Simulation summary

With RPBE, we obtain for cubic P₄Sb₂Zn₃ in P-43m an atomic volume of 25.0 Å³/atom.
With r²SCAN, we obtain for cubic Ba in Im-3m an atomic volume of 65.0 Å³/atom. Experimentally, it has a volume of 62.50 Å³/atom (5 K, diffraction).
Calculations on tetragonal Ag₂Sc in I4/mmm with PET-OMat-S (machine-learned potential) yield an atomic volume of 19.0 Å³/atom.
Calculations on AlGa3P4 in P-43m with PET-MAD-S 1.6 (machine-learned potential) yield an atomic volume of 20.3 Å³/atom.
With PET-MAD-S 1.6 (machine-learned potential), we obtain for monoclinic AgH₈Li₂N₄Na in C2 an atomic volume of 9.8 Å³/atom.
With MACE-MPA-0 (machine-learned potential), we obtain for monoclinic Al₂As₃In₃N₂ in Cm an atomic volume of 20.2 Å³/atom.
With GGA-PBEsol, we obtain for MoSi2-type AlAu₂ an atomic volume of 16.1 Å³/atom.
Calculations on monoclinic BrCl₂Na₃ in C2/m with GGA-PBEsol yield an atomic volume of 23.4 Å³/atom.
With SCAN, we obtain for NaLiCl2 in P4/mmm an atomic volume of 19.1 Å³/atom.
With GGA-PBEsol, we obtain for rock-salt VC in Fm-3m an atomic volume of 8.7 Å³/atom. Experimentally, it has a volume of 9.14 Å³/atom (diffraction).
With GGA-PBEsol, we obtain for orthorhombic Al₄NiPt₂Ru in Pmmm an atomic volume of 13.3 Å³/atom.
Calculations on monoclinic AgP₂ in P2₁/c with GGA-PBEsol yield an atomic volume of 18.3 Å³/atom. In the lab, it shows a volume of 18.76 Å³/atom (diffraction).